First-principles data

compound  symmetry  case  functional  remark  result  measured
hexagonal La₂AgCuSi₂  P6̄m2  ε_[0001] = -0.8%, uniaxial  DFT (PBEsol)  -  near-Fermi-level density of states (DOS, window half-width ≈ 0.2 eV) 0.639 states/eV per atom; elastic strain energy 0.280 meV atom⁻¹; tension-positive uniaxial stress -0.636 GPa  -
monoclinic ordered In₀.₅Ga₀.₅As  Cm  -  DFT (PBE)  -  V/N 26.7 A^3/atom  -
rhombohedral ScBi₂GaO₆  R3̄  -  MACE-MPA-0 (machine-learned potential)  without LO-TO splitting  maximum zone-center phonon frequency (no LO-TO splitting) 625 cm^-1  -
trigonal CaZn₂P₂  P3̄m1  -  DFT (PBEsol)  -  calculated bandgap energy 0.72 eV  -
Sr2ScNbO6  P4/mmm  -  SevenNet-l3i5+D3(BJ) (machine-learned potential)  -  V/N 13.5 A^3/atom  -
rhombohedral YInN₂  R3̄m  -  DFT-LDA  -  conduction-band effective mass 0.17 m_e  -
monoclinic TaNbN  Cm  -0.8% (001) biaxial strain  MACE-MPA-0 (machine-learned potential)  -  V/N 13.6 A^3/atom  -
NiAu  R-3m  -2% biaxial strain in the (0001) plane  DFT (PBE)  -  out-of-plane strain ε_⊥ for the (0001) orientation 1.868 %  -
cubic BAs  F-43m  -  DFT (PBE)  -  calculated E_g (direct) 3.264 eV  smallest direct gap 4.12 eV (zinc blende, 300 K, spectroscopic ellipsometry)
trigonal Si₂SeCTe₅  P3m1  -  r2SCAN+rVV10  doubtful  near-Fermi-level density of states (DOS, window half-width ≈ 0.2 eV) 0.136 states/eV per atom  -
cubic La₂CoZrO₆  Fm3̄m  -  r2SCAN+rVV10  not the ground state  formation energy from the elements -3.08 eV/atom  -
orthorhombic Mg₂TlAlCl₈  Cmmm  -  PBE+D3  -  conduction-band effective mass 0.64 m_e  -
tetragonal GaPO₄  I4̄  -  HSE06 hybrid DFT  -  calculated E_g (direct) 7.024 eV  GaPO4 (P3121): band gap 7.1 eV
α-Ti  P63/mmc  -2.4% biaxial strain in the (0001) plane  GFN1-xTB (tight binding)  without LO-TO splitting  maximum zone-center phonon frequency (no LO-TO splitting) 306 cm^-1  -
TiRu3O8  C2/m  -2% uniaxial strain along [001]  DFT-LDA  -  near-Fermi-level density of states (DOS, window half-width ≈ 0.4 eV) 0.692 states/eV per atom; elastic strain energy 1.191 meV atom⁻¹; tension-positive uniaxial stress -1.767 GPa  -
rhombohedral NbAg  R3̄m  -  DFT (PBE)  -  near-Fermi-level density of states (DOS, window half-width ≈ 0.2 eV) 0.919 states/eV per atom; average Fermi velocity 5.382 10⁵ m/s; ΔE (vs. Cmmm phase) 35.09 meV atom⁻¹  -
1T-TiTe₂  -  +2% (0001) biaxial strain  PBE+D3(BJ)  without LO-TO splitting  maximum zone-center phonon frequency (no LO-TO splitting) 273 cm^-1  -
trigonal Sn₂PtS₅Se  P3m1  -  DFT-LDA  -  conduction-band effective mass 0.37 m_e  -
hexagonal ScNbAs₂  P6̄m2  -  DFT (PBEsol)  without LO-TO splitting  maximum zone-center phonon frequency (no LO-TO splitting) 307 cm^-1  -
cubic Al₃Mn  Pm3̄m  -  SevenNet-0 (machine-learned potential)  -  formation energy from the elements -0.20 eV/atom  Al3Mn (phase not stated): formation enthalpy -15.3 kcal/mol (298 K)
PtS2  P-3m1  -1.5% uniaxial strain along [11-20], other dimensions held  PBE+D3(BJ)  -  mean distance to the closest neighbouring atom 2.382 Å; shortest bond length from S to its first coordination sphere 2.382 Å; d_max from S to its first coordination shell 2.392 Å  -
trigonal ordered Mg₀.₂₅Cd₀.₂₅Zn₀.₅O  P3m1  -  PBE+D3(BJ)  -  directionally averaged hole effective mass (harmonic mean) 0.597 m_e  -
Cs2SnI6  Fm-3m  -  DFT (PBE)  -  V/N 48.5 A^3/atom  volume 43.67 Å³/atom (293 K, diffraction)
orthorhombic ScPb₂TaO₆  Amm2  ε_[001] = -0.5%, uniaxial  DFT (PBEsol)  -  lattice parameter a 8.096 Å; b 5.768 Å; c-axis length 5.809 Å; volumetric mass density 9.014 g/cm3; mean distance to the closest neighbouring atom 2.041 Å; shortest bond length from Ta to its first coordination sphere 1.894 Å  -
CoAg2Al  P3m1  no spin  r2SCAN meta-GGA  -  near-Fermi-level density of states (DOS, window half-width ≈ 0.4 eV) 0.683 states/eV per atom  -
trigonal ReRu₄Ir₃  P3m1  (112̄0) plane strained biaxially by -3%, remaining dimensions unchanged  DFT (PBEsol)  -  mean distance to the closest neighbouring atom 2.574 Å; shortest bond length from Ru to its first coordination sphere 2.526 Å; d_max from Ru to its first coordination shell 2.712 Å  -
ilmenite-type MgSnO₃  R3̄  -  r2SCAN meta-GGA  without LO-TO splitting  maximum zone-center phonon frequency (no LO-TO splitting) 640 cm^-1  -
Cu2NF  P-4m2  +3.6% uniaxial strain along [110]  SevenNet-0 (machine-learned potential)  -  V/N 11.9 A^3/atom  -
orthorhombic SrMn₂O₃  Cmmm  -  CHGNet 0.3.0 (machine-learned potential)  -  V/N 15.1 A^3/atom  -
rhombohedral PbB₂SnO₆  R3̄  -  GW (G₀W₀@PBE)  -  calculated bandgap energy 5.34 eV  -
Ti2Ta3Nb3C4  P3m1  -1.5% uniaxial strain along [0001]  DFT (PBEsol)  -  V/N 13.3 A^3/atom  -
tetragonal Cs₂PbGeI₆  P4/mmm  -  DFT (PBE)  -  V/N 48.3 A^3/atom  -